crystal & symmetry & system & experiment & theory & result \\
\hline
defect chalcopyrite cadmium selenogallate & - & (110) biaxial strain, ε = +1% & - & DFT-PBEsol & hole mass (harmonic mean over directions) 0.279 m_e; energy relative to the unstrained cell 0.970 meV/atom; mean in-plane stress, positive in tension 0.738 GPa \\
AlYO3 & P3m1 & - & - & DFT-PBE & lowest optical phonon at the zone centre (negative if imaginary) 130.3 cm⁻¹ \\
RbLiMgF4 & P4/mmm & - & - & SevenNet-l3i5+D3(BJ) (machine-learned potential) & volume 15 Å³/atom \\
HfOs2 & P63/mmc & -0.75% uniaxial strain along [11-20] & - & MACE-MPA-0 (machine-learned potential) & energy relative to the unstrained cell 0.725 meV/atom; uniaxial stress, positive in tension -1.848 GPa \\
Al$_{2}$PAs & Pm, no. 6 & under uniaxial strain of +1.6% in the [010] direction & - & GFN1-xTB (tight binding) & volume 22 Å³/atom \\
ZrNbN$_{2}$ & P3m1, no. 156 & - & - & WC & density of states at the Fermi level 0.833 states/eV per atom; mean Fermi velocity 2.616 10⁵ m/s \\
Si5C3 & P-43m & - & - & DFT-PBE & volume 13 Å³/atom \\
Zr$_{2}$Br$_{3}$Cl$_{5}$ & P1, no. 1 & +2% biaxial strain parallel to (001), zero out-of-plane strain & - & DFT (LDA) & energy relative to the unstrained cell 2.603 meV/atom; mean in-plane stress, positive in tension 0.708 GPa \\
MnZn$_{5}$O$_{6}$ & P3m1, no. 156 & - & - & DFT (LDA) & net moment 0.4 μB/atom \\
copper monoxide (CuO) & P6$_{3}$mc, no. 186 & - & CuO (C2/c): volume = 10.13 Å³/atom (diffraction) & SevenNet-l3i5 (machine-learned potential) & volume 12 Å³/atom \\
NaTiNCl & R3m, no. 160 & - & - & revPBE & energy of formation -1.3 eV/atom \\
Ag$_{2}$Pb & Fm$\bar{3}$m, no. 225 & - & - & DFT-PBE & volume 25 Å³/atom \\